Q: What does vdW-DF3-opt2 give for InGaTe in P3m1 (-2% uniaxial strain along [0001])?
A: The volume is 28.0 Å³/atom.

Task: estimate the DFT (PBEsol) result for ordered Sc0.4In0.2Al0.4N in R3m.
Answer: electron effective mass 0.46 m_e

Task: estimate the DFT (PBEsol) result for ordered Cd0.25Zn0.75S0.25Se0.75 in P3m1 (on the lattice of MgZn3SSe3) (remark: doubtful).
Answer: static dielectric constant 10.0

Q: What does v2-sregTM give for SrAu4P2 in R-3m?
A: The density of states within about 0.2 eV of the Fermi level is 0.186 states/eV per atom.

Task: estimate the DFT (LDA) result for BiTi2 in I4/mmm.
Answer: density of states within about 0.2 eV of the Fermi level 1.249 states/eV per atom

Q: What does DFT (r2SCAN) give for NbNiSn in F-43m?
A: The lattice constant a is 5.974 Å, the density is 8.423 g/cm³, the mean distance to the nearest neighbour is 2.587 Å, the shortest distance from Sn to its first shell of neighbours is 2.587 Å and the longest distance from Sn to its first shell of neighbours is 2.587 Å.

Q: What does PET-OMat-S (machine-learned potential) give for IrNb5 in Cmmm?
A: The volume is 17.5 Å³/atom.

Q: What does HLE16 give for Al2S2Se in Imm2?
A: The electron effective mass is 0.42 m_e.

Task: estimate the hybrid DFT (HSE06) result for La3Te2S in P-3m1 (at 2 GPa).
Answer: volume 29.8 Å³/atom

Task: estimate the hybrid DFT (HSE06) result for LuCsO2 in R-3m (on the lattice of CsLaO2).
Answer: computed smallest direct gap 3.846 eV

Q: What does DFT (r2SCAN) give for V6Mo3ZnRu2 in Immm?
A: The density of states within about 0.4 eV of the Fermi level is 0.659 states/eV per atom.

In experiments on unstrained BaFBr (P4/nmm), the band gap is 8.3 eV (excitation spectrum threshold).
Task: estimate the MN15-L result for BaFBr in P4/nmm (on the lattice of SrFBr).
Answer: computed smallest direct gap 4.871 eV